First-principles data

Hg$_{2}$Mg$_{3}$Te$_{5}$ (space group R3m) by r2SCAN -> calculated band gap 0.79 eV
InGaN2 (space group R-3m) by PBEsol (remark: without LO-TO splitting) -> highest zone-center phonon 565 cm⁻¹
dehydroxylated pyrophyllite (Al$_{2}$O$_{11}$Si$_{4}$), under uniaxial strain of -1.5% in the [010] direction by r2SCAN+D3(BJ) -> lowest optical phonon at the zone centre (negative if imaginary) 62.36 cm⁻¹
ZrPtPdZn (space group I-4m2) by revTPSS -> density of states within about 0.2 eV of the Fermi level 0.434 states/eV per atom, mean Fermi velocity 2.454 10⁵ m/s
Pb$_{2}$S$_{3}$Sn$_{2}$Te (space group Amm2) by rVV10 -> lattice constant a 8.718 Å, lattice constant b 4.271 Å, lattice constant c 12.11 Å, density 6.449 g/cm³, mean distance to the nearest neighbour 2.770 Å
GaNiSn (space group F$\bar{4}$3m) by rSCAN -> volume 17.2 Å³ per atom
La$_{2}$O$_{2}$S$_{3}$Sr$_{2}$ (space group C2/m) by r2SCAN (remark: without LO-TO splitting) -> highest zone-center phonon 531 cm⁻¹
CuRhTa$_{4}$ (space group Cmmm) by PBEsol -> lowest optical phonon at the zone centre (negative if imaginary) -50.72 cm⁻¹
As$_{2}$BiCsZn$_{4}$ (space group P4/mmm) by mBEEF -> density of states within about 0.2 eV of the Fermi level 0.143 states/eV per atom
Na$_{2}$O$_{6}$SnTe (space group R3), under uniaxial strain of +2% in the [0001] direction by r2SCAN+D3(BJ)-ATM -> volume 13.1 Å³ per atom; vs lab value: unstrained Na2O6SnTe (P21/c): volume 11.35 Å³/atom (diffraction)
zinc-blende AlAs (space group F-43m), +0.75% biaxial strain in the (110) plane by GFN1-xTB (tight binding) -> energy relative to the unstrained cell 0.897 meV/atom, mean in-plane stress, positive in tension 0.891 GPa
AlBGa$_{2}$Sb$_{4}$ (space group P$\bar{4}$2m) by r2SCAN -> volume 26.1 Å³ per atom
HfOS$_{2}$Zn (space group Cc) by r2SCAN+D3(BJ)-ATM (remark: doubtful: the cell and its end members may not have kept one structure) -> energy of mixing from ZnHfO3 and ZnHfS3 in the R3c structure 5.289 meV/atom
BiIS$_{2}$Zn (space group C2/m) by r2SCAN (remark: without LO-TO splitting) -> highest zone-center phonon 314 cm⁻¹
GeSi$_{5}$ (space group I$\bar{4}$m2), at 3 gigapascals by vdW-DF3-opt2 -> volume 20.0 Å³ per atom
Hg$_{6}$In$_{3}$Nb$_{2}$Ta (space group Cmmm) by optB88-vdW (remark: doubtful: it includes the strain energy of another functional's geometry) -> formation energy 0.28 eV per atom
Co$_{2}$Ge$_{2}$TaTi (space group P4mm) by r2SCAN -> volume 13.9 Å³ per atom
Ga$_{2}$O$_{5}$Si (space group Cmcm) by PBEsol -> calculated band gap 3.23 eV
Al$_{4}$AsP$_{3}$Si$_{4}$ (space group Cm) by SOGGA (remark: doubtful: it includes the strain energy of another functional's geometry) -> formation energy -0.24 eV per atom
15R-SZn (space group R3m), under biaxial strain of +4.5% in the (0001) plane by HSEsol (remark: doubtful: a label or description may not fit the structure that was computed) -> calculated band gap 2.86 eV; vs lab value: unstrained SZn (sphalerite, F-43m): band gap 3.6 eV (at Γ)
AuC$_{2}$Rb (space group P4/mmm), -4.5% uniaxial deformation along [001], cell otherwise fixed by HSE06 -> calculated band gap 2.53 eV
HgPb$_{3}$S$_{3}$Se (space group Pmmm) by HSE06 -> density of states within about 0.2 eV of the Fermi level 0.029 states/eV per atom
HfRhSi$_{2}$ (space group Pmn2$_{1}$) by PBEsol -> phonon-limited resistivity at 300 K 68.4 μΩ cm
PtS$_{3}$Se$_{5}$V$_{3}$ (space group P3m1) by r2SCAN+rVV10 -> density 5.775 g/cm³, mean distance to the nearest neighbour 2.438 Å, lattice constant a 3.441 Å, lattice constant c 23.53 Å, mean distance from the V site to its 6 nearest neighbours 2.467 Å
As$_{2}$AuBa$_{2}$Ni (space group P$\bar{6}$m2) by HSE06 -> calculated band gap 0.00 eV
PdSb2 (space group Pnnm) by WC -> density of states within about 0.2 eV of the Fermi level 0.391 states/eV per atom, shear modulus (Hill average) 29.44 GPa, Young's modulus (Hill average) 80.32 GPa, Poisson's ratio (Hill average) 0.364, longitudinal speed of sound in a polycrystal 4.124 km/s, transverse speed of sound in a polycrystal 1.906 km/s
MgMoO$_{4}$ (space group Cmcm) by DD-r2SCANH -> calculated band gap 6.78 eV; vs lab value: MgMoO4 (C2/m): optical gap 4.97 eV (the energy at which the edge's Urbach tails converge, from 100 to 500 K, by optical absorption, on a single crystal)
CeFeGe$_{3}$ (space group I4mm) by HSE06 -> calculated band gap 0.00 eV; vs lab value: band gap 0 eV (BaNiSn3 type, a metal, no gap)
wolframite-type GaO$_{4}$Ta (space group P2/c) by HSE06+BSE -> refractive index at 589 nm with excitons 2.265
Al$_{2}$PdSrZn (space group I4mm) by PBEsol -> volume 20.0 Å³ per atom
BrGaS (space group C2/m) by rVV10 -> lowest optical phonon at the zone centre (negative if imaginary) 41.44 cm⁻¹
Ga$_{2}$N$_{4}$ScY (space group P4/mmm) by HSE06 -> volume 11.5 Å³ per atom